With DFT (PBE), we obtain for Ta7Co3B8 (P6/mmm) a V/N of 10.8 Å3/atom.
Calculations on PdPt5 (P-6m2, hexagonal) with DFT (PBE) yield a V/N of 15.7 Å3/atom.
Calculations on HfSi3O8 (Fmm2, orthorhombic) (at 3 GPa) with PET-OMat-S (machine-learned potential) yield a V/N of 20.1 Å3/atom.
Calculations on Bi2RuFeO6 (R3, rhombohedral) with DFT (PBE) yield a net magnetization of 0.37 μB/atom.
Calculations on MgBeO2 (P3m1, trigonal) (under uniaxial strain of +0.5% in the [1-100] direction) with GW (G0W0 from PBE) yield a calculated lowest direct band-gap energy E_dir of 6.986 eV.
Calculations on Cu2GaAlS4 (I-4, tetragonal) with PBEsol+D3 yield a V/N of 18.1 Å3/atom.
With PET-OMat-S (machine-learned potential), we obtain for GeSnO4 (F-43m, cubic) a vL (polycrystal) of 6.349 km/s, a transverse acoustic velocity vT in polycrystalline form of 2.487 km/s and a Debye temperature ΘD from the average sound velocity of 286.7 K.
Calculations on WSe3 (P4/mbm) with HSE06@PBE yield a calculated lowest direct band-gap energy E_dir of 1.183 eV.
Calculations on WMo7 (P2/m) with DFT (r2SCAN) yield a N(E) within ~0.2 eV of EF of 0.566 states/eV per atom.
With PBE+D3(BJ), we obtain for ZnSe (P4/nmm, tetragonal) (biaxially strained by -1.5% in the (001) plane) a static k value of 12.1. In experiments on unstrained ZnSe (F-43m), the static permittivity is 8.7.
Calculations on GeSiCSn (P3m1, trigonal) (at 2 GPa) with rev-vdW-DF2 yield a cell length a of 3.325 Å, a lattice parameter c of 14.99 Å, a density ρ of 5.355 g/cm3, a ⟨dNN⟩ of 2.166 Å, a shortest center-to-vertex distance in the C coordination polyhedron of 1.892 Å and a maximum distance from C to its first-shell neighbors of 2.095 Å.
With HSE06@PBE, we obtain for AgAlO2 (P6_3/mmc, hexagonal) a calculated lowest direct band-gap energy E_dir of 4.302 eV.
Calculations on YSc2InN4 (I4/mmm, tetragonal) ([110], [001] shear strain component = +4.5%) with DFT (r2SCAN) yield a hole effective mass (harmonic mean over directions) of 0.423 m_0, a strain energy Es of 10.86 meV atom⁻¹ and a σ_shear of 6.090 GPa.
Calculations on BaSrHg10 (P6/mmm) (on the lattice of BaSrAu10) with DFT (PBEsol) yield a calculated VBM–CBM gap of 0.00 eV.
Calculations on Hf2ZrNbO8 (Pmm2, orthorhombic) with rSCAN (remark: doubtful) yield a N(E) within ~0.4 eV of EF of 0.256 states/eV per atom.
With DFT-LDA, we obtain for In2Ga2SSe3 (P3m1, trigonal) a conduction-band effective mass of 0.10 m_0.
Calculations on YScN2 (P4/mmm, tetragonal) (under uniaxial strain of +2% in the [110] direction) with DFT-LDA yield a V/N of 12.6 Å3/atom.
Calculations on Hg5Se2Te3 (Cm, monoclinic) with Stillinger-Weber (force field) yield a wavenumber of the lowest-lying optical phonon at the Brillouin zone centre (negative if imaginary) of 41.60 1/cm.
With PBE+rVV10L, we obtain for Sr2RuNbO6 (P4/mmm, tetragonal) a net magnetization of 0.12 μB/atom.
With CHGNet 0.3.0 (machine-learned potential), we obtain for CoNbO4 (Cmmm, orthorhombic) (at 15 GPa) a V/N of 9.9 Å3/atom. Measurements on CoNbO4 (C2/m) at ambient pressure find a volume of 11.76 Å³/atom (diffraction).
With PET-OMAD-S (machine-learned potential), we obtain for SnSiGe2 (P3m1, trigonal) (17% unlike-species pairs, P3m1 ordering) a relative energy taking the P3m1 atomic ordering with 33% unlike-species pairs as zero of -1.394 meV atom⁻¹.
With DFT (PBEsol), we obtain for Cs2SnPbI6 (P4/m) a V/N of 46.3 Å3/atom.
With DFT-LDA, we obtain for NaCl-type InTe (biaxially strained by +0.5% in the (001) plane) a calculated VBM–CBM gap of 0.00 eV. Experimentally, unstrained InTe (I4/mcm) has a band gap of 0.22 eV (polycrystal, optical absorption).
Calculations on YSc2N3 (Immm, orthorhombic) with PET-MAD-S 1.6+D3(BJ) (machine-learned potential) yield an incompressibility of 177 GPa.